First-principles data

[revTPSS] B2 ZrCo in Pm-3m: lattice parameter a = 3.168 angstrom [measured: a = 3.194 Å (diffraction)]
[HSEsol] barite (BaSO₄): electronic dielectric constant = 2.71
[r2SCAN] KInSe₂ in C2/c: formation enthalpy = -1.11 eV/atom
[CAM-B3LYP] Cs2AgBiBr6 in Fm-3m, on the r2SCAN+rVV10 structure: theoretical smallest direct band-gap energy Eg,dir = 5.74 eV [measured: Cs2AgBiBr6 (Fm-3m): smallest direct gap = 2.5 eV (film, optical absorption)]
[revPBE+D3] HoRh in Pm-3m (remark: 4f moments left out): net spin moment = 0.00 μB/atom
[r2SCAN] KV₂O₄(IO₃)₃ in Ima2: cohesive energy (Ec) = 3.94 eV/atom
[r2SCANh] BiCuOSe in P4/nmm, using the r²SCAN-relaxed structure: theoretical energy band gap = 1.11 eV [measured: band gap = 0.82 eV (ZrSiCuAs type)]
[SCAN] SrSeO4 in P21/c: lattice parameter a = 6.834 angstrom, b lattice parameter = 7.318 angstrom, c lattice constant = 8.632 angstrom, unit cell parameter beta = 127.04 ° [measured: b = 7.34 Å (single crystal, single-crystal X-ray diffraction, on the paper's own axes)]
[r2SCAN+D4] BeTe in F-43m: modulus of elasticity in shear (isotropic) = 43.4 GPa, polycrystalline elastic modulus E = 105 GPa, orientation-averaged Poisson's ratio = 0.211, elastic constant C11 = 103 GPa, elastic constant C12 = 39.4 GPa, elastic constant C13 = 39.4 GPa [measured: BeTe (F-43m): C11 = 89 GPa (film, Raman frequencies of folded acoustic phonons)]
[PBEsol] KZn₄(BO₃)₃ in P2/c: average volume per atom = 12.7 Å^3/atom [measured: volume = 12.70 Å³/atom (diffraction)]
[BLYP] SbAs in R3m (remark: it relaxed far from the starting structure): average volume per atom = 72.7 Å^3/atom [measured: SbAs (R-3m): volume = 25.35 Å³/atom (diffraction)]
[r2SCAN0] Tl2Te3 in Cc, on the r2SCAN+rVV10 structure: theoretical energy band gap = 1.39 eV [measured: Tl2Te3 (C2/c): band gap = 0.7 eV]
[revPBE+D3] KEuGeS₄ in P2₁ (remark: the same as without the splitting, since it is a metal in revPBE+D3): highest vibrational frequency at Γ including longitudinal-transverse optical splitting = 406 1/cm
[BEEF-vdW] AlTi₄N₃ MAX phase: average volume per atom = 11.4 Å^3/atom [measured: volume = 11.33 Å³/atom (diffraction)]
[PBEsol] YNiC₂ in Amm2: lattice parameter a = 3.560 angstrom, b lattice parameter = 4.480 angstrom, c lattice constant = 5.927 angstrom [measured: a = 3.572, b = 4.507, c = 6.032 Å (single crystal, 320 K, single-crystal X-ray diffraction, on the paper's own axes)]
[PBE0] tetragonal BaWO₄: elastic constant C33 = 82.6 GPa, elastic constant C44 = 27.6 GPa, elastic constant C66 = 33.2 GPa
[r2SCAN] orthorhombic Bi₂S₃: modulus of elasticity in shear (isotropic) = 12.9 GPa, polycrystalline elastic modulus E = 33.4 GPa, orientation-averaged Poisson's ratio = 0.301, elastic constant C11 = 28.9 GPa, elastic constant C12 = 16.2 GPa, elastic constant C13 = 13.8 GPa [measured: Young's modulus = 41.5 GPa]
[B3LYP] Hg₃AsS₄Cl in P6₃mc (remark: it relaxed far from the starting structure): theoretical smallest direct band-gap energy Eg,dir = 2.98 eV
[PBE0] α-CsCl in Pm-3m: highest vibrational frequency at Γ including longitudinal-transverse optical splitting = 150 1/cm, wavenumber of the LO mode at the zone centre = 150 1/cm [measured: zone-centre LO phonon = 165 cm⁻¹ (CsCl type, infrared reflectivity oscillator fit)]
[SCAN] phenacite (Be₂SiO₄): elastic constant C33 = 408 GPa, elastic constant C44 = 93.1 GPa, elastic constant C66 = 98.2 GPa [measured: C33 = 391 GPa, C44 = 91.4 GPa (phenacite, single crystal, 298 K)]
[PBE] Pb4Ga4GeS12 in P-421c: average volume per atom = 25.1 Å^3/atom [measured: volume = 23.43 Å³/atom (293 K, diffraction)]
[PBE] anglesite (PbSO₄) in Pnma: average volume per atom = 14.1 Å^3/atom
[r2SCAN] Mn₂SiO₄ olivine: lattice parameter a = 10.537 angstrom, c lattice constant = 4.889 angstrom [measured: a = 10.601 Å (polycrystal, X-ray diffraction, on the paper's own axes)]
[G0W0 from PBE] BaHgS₂ in Pmc2₁, geometry optimized at the r²SCAN+rVV10 level: theoretical smallest direct band-gap energy Eg,dir = 2.08 eV
[optB88-vdW] CsSmCdSe₃ in Cmcm: lattice parameter a = 4.333 angstrom, b lattice parameter = 15.849 angstrom, c lattice constant = 11.274 angstrom [measured: a = 4.3, b = 15.779, c = 11.201 Å (153 K, diffraction, on the paper's own axes)]
[r2SCANh] seligmannite (PbCuAsS₃), using the r²SCAN-relaxed structure: theoretical energy band gap = 1.64 eV [measured: band gap = 1.33 eV (295 K)]
[r2SCAN+D4] CaTa₂O₆ in Pnma: average volume per atom = 12.3 Å^3/atom [measured: volume = 12.41 Å³/atom (diffraction)]
[MS2] Ba₃Dy₂P₄S₁₆ in Pbcn: average volume per atom = 25.3 Å^3/atom [measured: volume = 24.72 Å³/atom (293 K, diffraction)]
[AM05] vacancy-ordered double perovskite Cs₂TeBr₆ in Fm-3m: formation enthalpy = -1.09 eV/atom
[B3LYP] rock-salt PbSe: elastic constant C33 = 105 GPa, elastic constant C44 = 19.5 GPa, elastic constant C66 = 19.5 GPa [measured: C44 = 16 GPa (cubic)]
[r2SCAN] Ba₂V₄Te₃O₁₈ in C2/c: average volume per atom = 15.3 Å^3/atom [measured: volume = 15.09 Å³/atom (293 K, diffraction)]
[revPBE] Y₂Fe₁₄B in P4₂/mnm: formation enthalpy = -0.12 eV/atom